When substitutional F on the O site (6-fold site) in antiferrodistortive strontium titanium oxide (1 of 24 replaced) is calculated with HSE06, the calculated maximum gap around the Fermi energy is 3.193 eV and the calculated HOMO-LUMO gap is 0.000 eV. In the lab, undoped SrTiO3 (perovskite, I4/mcm) shows a band gap of 3.26 eV (single crystal, 3 K, optical absorption).

When substitutional Te on the Se site in ZnHgSSe [P222_1, orthorhombic] (doped with 12.5% tellurium) is calculated with DD-RSH-CAM, the calculated maximum gap around the Fermi energy is 1.333 eV and the calculated HOMO-LUMO gap is 1.333 eV.

We ran TPSSh on monazite-type calcium selenate and found that its calculated maximum gap around the Fermi energy is 5.255 eV and its calculated HOMO-LUMO gap is 5.255 eV.

We ran HISS on substitutional Sr on the Ba site in barium zinc diphosphate [P-1, triclinic] (1 of 4 replaced) (remark: doubtful: the cell isn't fully relaxed) and found that its calculated maximum gap around the Fermi energy is 7.608 eV and its calculated HOMO-LUMO gap is 7.608 eV.